Calculated properties

## Lu3O4I (space group P4/mmm), on the lattice of Lu3O4At
PET-MAD-S 1.6 (machine-learned potential) results
shear modulus (Hill average): 31.59 GPa
Young's modulus (Hill average): 80.60 GPa
elastic constant C11: 191.5 GPa
elastic constant C12: 59.51 GPa
elastic constant C13: 3.47 GPa
elastic constant C33: 86.64 GPa

## C$_{12}$H$_{12}$N$_2$Te$_2$ (space group P-1, triclinic), +1.5% uniaxial strain along [001]
PET-OMAD-S+D3(BJ) (machine-learned potential) results
energy relative to the unstrained cell: 0.088 meV/atom
uniaxial stress, positive in tension: 0.165 GPa

## Cd$_3$HgSe$_2$Te$_2$ (space group Amm2, orthorhombic)
sX-LDA results
onset of strong absorption (10 per μm): 2.151 eV
reflectance at 589 nm: 26.27 %
refractive index at 589 nm: 3.032
extinction coefficient at 589 nm: 0.439
refractive index at 193 nm: 1.906
extinction coefficient at 193 nm: 1.653

## C10H6I2N2O4 (space group P-1)
r2SCAN+D3(BJ) results
calculated band gap: 1.38 eV

## Y2Zn2In (space group P4/mbm), on the lattice of Y2Au2In
v2-sregTM results
density of states within about 0.2 eV of the Fermi level: 0.708 states/eV per atom

## CaZn (space group Cmcm, orthorhombic)
DFT-r2SCAN results
longest distance from Ca to its first shell of neighbours: 3.294 Å

## Li$_5$AsO$_5$ (space group C2/m, monoclinic)
DFT (LDA) results
remark: doubtful
hole mass (harmonic mean over directions): 1.520 m_e

## TiMn$_2$Mg (space group P4/mmm, tetragonal)
MACE-MPA-0 (machine-learned potential) results
lowest optical phonon at the zone centre (negative if imaginary): 95.54 cm⁻¹

## La$_2$Fe$_2$SiGe$_3$ (space group P-1, triclinic)
DFT-HSE06 results
remark: doubtful: it includes the strain energy of another functional's geometry
energy relative to the Pm order: 73.62 meV/atom

## InRuO$_3$ (space group Pnma, orthorhombic), on the lattice of YRuO3
TM results
net moment: 0.20 μB/atom

## TaPtSe$_4$ (space group P2/m, monoclinic)
MS1 results
remark: doubtful: it includes the strain energy of another functional's geometry
energy of formation: -0.43 eV/atom

## C$_{12}$H$_4$F$_4$Cl$_2$O$_2$ (space group P-1, triclinic)
PET-OMat-S+D3(BJ) (machine-learned potential) results
remark: doubtful: it relaxed to a cell whose proportions differ from the given one's by over 8%
lowest optical phonon at the zone centre (negative if imaginary): 44.34 cm⁻¹

## C$_5$H$_5$Cl$_3$GaN (space group P2$_1$/c, monoclinic)
r2SCAN+D3(BJ) results
energy of formation: -0.47 eV/atom

## Au$_4$SnGeSb$_2$ (space group Cmmm, orthorhombic)
vdW-DF-C09 results
density of states within about 0.4 eV of the Fermi level: 0.429 states/eV per atom

## VMnAl$_2$ (space group P4/mmm, tetragonal), -3% biaxial strain in the (001) plane
HISS results
calculated band gap: 0.00 eV

## Hf2VMoN2 (space group Amm2)
AM05 results
density of states within about 0.2 eV of the Fermi level: 0.691 states/eV per atom

## GdCuO2 (space group R-3m)
DD-r2SCANH results
calculated band gap: 4.19 eV

## C$_2$H$_6$N$_{10}$O$_2$ (space group P-1, triclinic)
r2SCAN-L results
calculated band gap: 3.51 eV

## Cu$_2$HgPbS$_3$Se (space group Cm, monoclinic)
vdW-DF2 results
volume: 26.2 Å³/atom

## Ta$_5$Al (space group C2/m, monoclinic), at 3 GPa
DFT-r2SCAN results
density of states within about 0.2 eV of the Fermi level: 0.722 states/eV per atom

## ZnC2N2S2 (space group C2/c)
PET-OMAD-S (machine-learned potential) results
remark: without LO-TO splitting
top optical phonon: 2056 cm-1

## C16H4F6P2O2 (space group P-1)
HSE06+D3(BJ) results
mean electron mass: 3.45 m_e

## AgFeSnSe$_4$ (space group Imma, orthorhombic), +2% biaxial strain in the (001) plane, other dimensions held
DFT-PBEsol results
mean distance to the nearest neighbour: 2.490 Å
shortest distance from Ag to its first shell of neighbours: 2.627 Å
longest distance from Ag to its first shell of neighbours: 2.631 Å

## C$_{18}$H$_{10}$Cl$_2$O$_2$S$_2$ (space group P-1, triclinic), -2.4% uniaxial strain along [100]
HISS results
calculated band gap: 2.22 eV
measured: unstrained C18H10Cl2O2S2 (P-1): optical gap 2.08 eV (295 K, optical spectroscopy)

## zircon-type ZrSiO$_4$, -1% biaxial strain in the (110) plane
HLE17 results
calculated band gap: 4.97 eV
measured: unstrained ZrSiO4 (I41/amd): band gap 7.1 eV (estimate from synchrotron-excited luminescence spectra)

## Li$_2$Ba$_2$AsBi (space group Amm2, orthorhombic)
vdW-DF-C09 results
remark: doubtful: it includes the strain energy of another functional's geometry
energy relative to the P-6m2 order: -0.339 meV/atom

## MoTiSe$_3$Te (space group Cm, monoclinic)
r2SCAN-L results
remark: doubtful: it includes the strain energy of another functional's geometry
energy of formation: -0.72 eV/atom

## Ta$_4$Ru$_2$NiAl$_9$ (space group P4mm, tetragonal), -4.5% biaxial strain in the (001) plane
DFT-PBEsol results
calculated band gap: 0.00 eV

## In3Ba2SrAsSb2 (space group Amm2)
DFT-r2SCAN results
density: 5.608 g/cm³
mean distance to the nearest neighbour: 3.088 Å
lattice constant a: 4.949 Å
lattice constant b: 13.71 Å
lattice constant c: 8.947 Å
mean distance from the In site to its 12 nearest neighbours: 3.657 Å

## CuAg$_3$Hg$_2$Si$_2$S$_8$ (space group P1, triclinic), at 0.5 GPa
GW (G0W0@r2SCAN) results
calculated band gap: 1.33 eV

## NiAgB$_2$F$_8$ (space group P-3m1, trigonal)
DFT-r2SCAN results
density: 3.532 g/cm³
mean distance to the nearest neighbour: 1.571 Å
lattice constant a: 5.135 Å
lattice constant c: 7.002 Å
mean distance from the Ni site to its 6 nearest neighbours: 2.143 Å

## Cs$_2$LiFeC$_6$N$_6$ (space group Fm-3m, cubic)
MS1 results
net moment: 0.06 μB/atom